DFT results

GGA-PBE run on Li2Ni3NbO8 (P63mc), -4.5% biaxial strain in the (0001) plane finished: volume = 9.5 Å³/atom
GGA-PBE run on ordered InTe0.25Se0.25S0.5, sheet (remark: doubtful) finished: electron affinity = 4.37 eV
GGA-PBE run on orthorhombic silver copper oxide (AgCuO) (Cmme, No. 67), +3.6% uniaxial strain along [001] (remark: doubtful) finished: uniaxial stress, positive in tension = 0.465 GPa
GGA-PBE run on InF3 (Pm-3m), on the lattice of ScF3 finished: Poisson's ratio (Hill average) = 0.370
LAK run on delta-H3AlO3 (remark: doubtful: it includes the strain energy of another functional's geometry) finished: energy of formation = -1.93 eV/atom; vs observed: H3AlO3 (gibbsite (hydrargillite), P21/c): formation enthalpy = -1300 kJ/mol (298 K)
vdW-DF-C09 run on orthorhombic intermetallic Mn3CuAu2Sn2 (Amm2, No. 38), +2% uniaxial strain along [100] finished: net moment = 1.22 μB/atom
r²SCAN run on face-centered cubic Co finished: density of states within about 0.2 eV of the Fermi level = 0.649 states/eV per atom, mean Fermi velocity = 5.553 10⁵ m/s, spin polarisation near the Fermi level = -61.62 %, largest spin moment on one atom = 1.974 μB; vs observed: Co (cubic close-packed (fcc), nanocrystalline, Fm-3m): ordered moment = 1.8 μB (film, 21.6 nm, for Co, 300 K, SQUID magnetometry)
GGA-PBEsol run on Li2PbSi (P63/mmc) finished: volume = 21.7 Å³/atom
GGA-PBEsol run on ferroelectric LiTaO3 (R3c), +1.2% biaxial strain in the (0001) plane finished: lowest optical phonon at the zone centre (negative if imaginary) = 133.7 cm⁻¹
HSE06@PBE run on tetragonal lead zinc fluoride (Pb2ZnF6) (I4/mmm, No. 139), at 2.5 GPa finished: computed band gap = 5.99 eV
LDA+U run on rhombohedral MgGeHf2O6 (R3, No. 146) finished: mean electron mass = 1.91 m_e
PBE+D3(BJ) run on rhombohedral ordered ScI1.5Br1.5 (R3, No. 146) finished: computed band gap = 2.05 eV